Computed values

| Crystal | Symmetry | System | Theory | Remark | Result | lab value |
|---|---|---|---|---|---|---|
| NiCoSi₂As₂ | R3m, no. 160 | - | DFT-PBEsol | - | mean density of states in a window of roughly ±0.2 eV centred on E_F 0.456 states/eV per atom | - |
| MoW₂Si₆ | C222, no. 21 | +3% biaxial strain in the (001) plane, other dimensions held | DFT-PBE | without LO-TO splitting | highest optical phonon frequency at Γ 389 cm^-1 | - |
| Pd₃Ni | Pm-3m, no. 221 | - | PET-OMat-S (machine-learned potential) | - | formation enthalpy 0.02 eV atom⁻¹ | - |
| WSiC₂ | P3m1, no. 156 | - | PET-OMat-S (machine-learned potential) | - | formation enthalpy 0.17 eV atom⁻¹ | - |
| PdK₂Cl₄ | P4/mmm, no. 123 | +1.5% biaxial strain in the (001) plane | GW (G0W0 from PBE) | - | theoretical E_gap 3.85 eV | unstrained PdK2Cl4 (P4/mmm): optical gap = 1.83 eV (single crystal, 8 K, optical absorption) |
| VW2NbS8 | Pmm2 | +2% uniaxial strain along [100] | r2SCAN+rVV10 | - | mean density of states in a window of roughly ±0.4 eV centred on E_F 0.173 states/eV per atom; spin polarisation in the vicinity of the Fermi level -35.97 %; largest local spin magnetic moment μ_spin 1.191 μ_B | - |
| ordered Ge₀.₈₇₅Sn₀.₁₂₅ | P3m1, no. 156 | +1.5% biaxial strain in the (0001) plane | SevenNet-l3i5 (machine-learned potential) | - | lowest Γ-point phonon frequency excluding acoustic modes (imaginary reported as negative) 40.07 cm^-1 | - |
| ordered W₀.₂₅Mo₀.₇₅S₂ | Pmm2, no. 25 | +1% biaxial strain in the (010) plane | r2SCAN+D3(BJ) | - | E_strained − E_unstrained 2.945 meV/atom; average in-plane stress (σ_xx + σ_yy)/2 (tensile > 0) 2.833 GPa | - |
| Rh₆B₂Sn₅ | P-62m, no. 189 | +1.6% uniaxial strain along [11-20], other dimensions held | DFT-PBEsol | - | mean density of states in a window of roughly ±0.4 eV centred on E_F 0.312 states/eV per atom; E_strained − E_unstrained 3.079 meV/atom; longitudinal stress in uniaxial tension (+) or compression (−) 4.006 GPa | - |
| B1 KBr | - | - | DFT-PBE | - | atomic volume 37.7 Å3/atom | volume = 35.94 Å³/atom (diffraction) |
| TaMoN | P4/nmm | - | r2SCAN+rVV10 | - | atomic volume 12.3 Å3/atom | volume = 12.34 Å³/atom (diffraction) |
| PbCa₃ | Pm-3m, no. 221 | +2% biaxial strain in the (110) plane | MS2 | - | theoretical E_gap 0.00 eV | - |
| Mn₅CaSr₄O₁₅ | P2/m, no. 10 | - | DFT-r2SCAN | - | largest local spin magnetic moment μ_spin 2.790 μ_B | - |
| VZrS₄ | P-3m1, no. 164 | - | PBE+D3(BJ) | - | magnetization M 0.17 Bohr magnetons per atom | - |
| HgPbSeTe | Pmm2, no. 25 | - | DFT-PBE | - | lowest Γ-point phonon frequency excluding acoustic modes (imaginary reported as negative) 13.85 cm^-1 | - |
| HfCaO₃ | Pm-3m, no. 221 | on the lattice of CaTiO3 | DFT-PBE | doubtful | directionally averaged hole effective mass (harmonic mean) 1.143 mₑ | - |
| Ni₂FeTi₂Zr | P2₁/m, no. 11 | +2% biaxial strain in the (001) plane | PET-OMAD-S (machine-learned potential) | - | E_strained − E_unstrained 7.025 meV/atom; average in-plane stress (σ_xx + σ_yy)/2 (tensile > 0) 3.869 GPa | - |
| 4H-SiC | P63mc | - | TASK | - | electron effective mass 0.33 mₑ | electron mass = 0.4 m_e (4H, per valley with 3 valleys, used for Richardson constant on (0001)) |
| AlRuTaTi | P4mm, no. 99 | - | PET-OMat-S (machine-learned potential) | - | lowest Γ-point phonon frequency excluding acoustic modes (imaginary reported as negative) 117.5 cm^-1 | - |
| GeC | P6₃/mmc, no. 194 | at 1 GPa | GFN1-xTB (tight binding) | without LO-TO splitting | highest optical phonon frequency at Γ 818 cm^-1 | - |
| Ni₂MnFe₃B₆ | Amm2, no. 38 | - | MACE-MPA-0 (machine-learned potential) | - | lowest Γ-point phonon frequency excluding acoustic modes (imaginary reported as negative) 150.0 cm^-1 | - |
| H₂PbAlO₂F₃ | P-1, no. 2 | +2.4% biaxial strain in the (001) plane, other dimensions held | CHGNet 0.3.0 (machine-learned potential) | - | E_strained − E_unstrained 3.838 meV/atom; average in-plane stress (σ_xx + σ_yy)/2 (tensile > 0) 1.978 GPa | - |
| Sn₄Pb₂S₃Se₃ | Pm, no. 6 | - | PET-OMat-S (machine-learned potential) | - | atomic volume 27.3 Å3/atom | - |
| HfSiO₄ | F-43m, no. 216 | - | DFT-PBE | doubtful | atomic volume 23.3 Å3/atom | HfSiO4 (I41/amd): volume = 10.73 Å³/atom (diffraction) |
| Co₆FeMn | P4/mmm, no. 123 | -2.4% uniaxial strain along [110] | DFT-PBE | - | magnetization M 0.68 Bohr magnetons per atom | - |
| ordered MoS₀.₅Se₁.₅ | P-3m1, no. 164 | P-3m1 order with 20% unlike pairs | PET-OMAD-S+D3(BJ) (machine-learned potential) | - | ΔE vs. P3m1 order -0.025 meV/atom | - |
| TiTaNb2Ru4 | Amm2 | - | MS2 | - | mean density of states in a window of roughly ±0.2 eV centred on E_F 0.931 states/eV per atom | - |
| Ga₂In₂PAs₃ | Pm, no. 6 | -3.6% biaxial strain in the (001) plane, other dimensions held | DFT-PBEsol | - | avg. NN distance r_NN 2.405 angstrom; d_min(P–first shell) 2.323 angstrom; largest P–ligand distance in the first coordination shell 2.508 angstrom | - |
| Zn₂SrAs₂ | P-3m1, no. 164 | - | PBE+rVV10L | - | theoretical smallest direct gap 0.263 eV | - |
| Sn₃CdO₄ | - | 2D form, -1% uniaxial strain in its plane, at right angles to a shortest lattice vector | DFT (LDA) | doubtful | electron effective mass 2.54 mₑ | - |
| Sn₄C₃Ge | P3m1, no. 156 | +1.5% uniaxial strain along [0001] | r2SCAN+rVV10 | - | mean density of states in a window of roughly ±0.2 eV centred on E_F 0.259 states/eV per atom | - |
| Y₂GaBN₄ | Cm, no. 8 | - | DFT-PBE | - | electron effective mass 0.35 mₑ | - |